crystal; space group; experiment; method; remark; E_f [eV per atom]
CoFBr; P21/m, monoclinic; -; rVV10; -; -1.2
CaTi2Ir3; P4/mmm, tetragonal; -; SevenNet-0 (machine-learned potential); -; -0.8
NbMoPtAl5; Pmm2; -; r²SCAN; -; -0.5
La2YO3; P-3m1, trigonal; -; GAM; -; -2.4
RbScC2O6; R-3; -; r²SCAN; -; -2.3
Mg3HgS4; P-43m, cubic; -; PET-OMAD-S (machine-learned potential); -; -1.1
AgSbSe3; Cmcm, orthorhombic; -; mBEEF; -; 0.0
Ru4RhAl5; P4/mmm, tetragonal; -; r2SCAN-L; -; -0.8
Al7P5Sb2; R3m, rhombohedral; -; HSE; -; -0.5
Ba2Ca2Au4AsP3; Cm, monoclinic; -; PET-OMAD-S (machine-learned potential); -; -0.9
Bi3O4Cl; P4/mmm; -; r²SCAN; -; -1.3
Pb2GaNbO6; P4/mmm, tetragonal; -; GGA-PBEsol; -; -2.0
HgZn7S7Se; P3m1, trigonal; -; optB88-vdW; doubtful: it includes the strain energy of another functional's geometry; -0.9
CdTlF6; R-3, rhombohedral; -; r²SCAN; -; -1.8
Hf3Mn2In; Cmmm, orthorhombic; -; HSE; doubtful: a missing or small moment may come from starting with too little spin, or none; 0.3
YAgAs; P63/mmc, hexagonal; -; WC; -; -0.7
SrZrPbO5; P-1, triclinic; -; GGA-PBEsol; -; -2.4
BiSI; C2/m; BiSI (Pnma): formation enthalpy = -120 kJ/mol (at 298 K, by electromotive force measurements); MS-PBEl; doubtful: it includes the strain energy of another functional's geometry; -0.3
BaCu3B2; P6/mmm, hexagonal; -; DFT-LDA; doubtful: it includes the strain energy of another functional's geometry; 0.3
HfZrIn; P4/nmm; -; r²SCAN; -; -0.2
BaPdAsO6; P312, trigonal; -; rMS-RPBEl; -; -1.2
Rb2ScCl5; P4/mmm, tetragonal; -; GGA-PBEsol; -; -2.1
LaScCu2; P4/mmm, tetragonal; -; DFT-LDA; doubtful: it includes the strain energy of another functional's geometry; -0.2
TaOCl2Br; C2/m, monoclinic; -; DFT-LDA; doubtful: it includes the strain energy of another functional's geometry; -1.9